At the GFN1-xTB (tight binding) level, AlB6N4As3 (space group Cm) (remark: without LO-TO splitting) shows a highest optical phonon frequency at Γ of 1008 1/cm.
According to SevenNet-0 (machine-learned potential), yttrium orthotantalate (YTaO4) (space group Cmmm, No. 65) (remark: without LO-TO splitting) has a highest optical phonon frequency at Γ of 771 1/cm. When YTaO4 (C2/c) is measured, the highest zone-centre phonon is 825 cm⁻¹ (powder, Raman at room temperature).
At the r²SCAN level, half-Heusler PtMnSb (remark: without LO-TO splitting) shows a highest optical phonon frequency at Γ of 183 1/cm.
At the GFN1-xTB (tight binding) level, In6N5P (space group Cm, No. 8) (remark: without LO-TO splitting) shows a highest optical phonon frequency at Γ of 431 1/cm.
At the PET-OMat-S (machine-learned potential) level, InBN2 (space group R3m, No. 160) (remark: without LO-TO splitting) shows a highest optical phonon frequency at Γ of 1141 1/cm.
According to DFT-LDA, a free-standing 2D crystal of Si3H (in-plane strain: -2%, biaxial) (remark: without LO-TO splitting) has a highest optical phonon frequency at Γ of 2105 1/cm.
According to Tersoff (force field), zinc blende carborundum (under biaxial strain of -1% in the (111) plane) (remark: without LO-TO splitting) has a highest optical phonon frequency at Γ of 1018 1/cm. Experiment gives unstrained SiC (3C (zinc blende), F-43m) a highest zone-centre phonon of 797.5 cm⁻¹ (292 K, FTIR reflectance).
At the MACE-MPA-0 (machine-learned potential) level, SnHfO4 (tin hafnium oxide) (space group Cmmm, No. 65) (using the SnGeO4 cell parameters) (remark: without LO-TO splitting) shows a highest optical phonon frequency at Γ of 901 1/cm.
According to AIREBO (force field), cubic diamond (carbon) (under biaxial strain of -0.5% in the (111) plane) (remark: without LO-TO splitting) has a highest optical phonon frequency at Γ of 1662 1/cm. Experiment gives unstrained C (diamond, Fd-3m) a highest zone-centre phonon of 1332 cm⁻¹ (single crystal, Raman).
According to GGA-PBEsol, K2GeF6 (space group P-3m1) (+1.5% uniaxial strain along [0001]) (remark: without LO-TO splitting) has a highest optical phonon frequency at Γ of 582 1/cm. In the lab, unstrained K2GeF6 (P-3m1) shows a highest zone-centre phonon of 630 cm⁻¹ (powder, Raman).
At the PBE+D3(BJ) level, CdBr2 (space group R-3m) (on the lattice of CdCl2) (remark: without LO-TO splitting) shows a highest optical phonon frequency at Γ of 175 1/cm.
At the PET-OMat-S (machine-learned potential) level, TiNbS4 (titanium niobium sulfide) (space group I4_1/a, No. 88) (remark: without LO-TO splitting) shows a highest optical phonon frequency at Γ of 399 1/cm.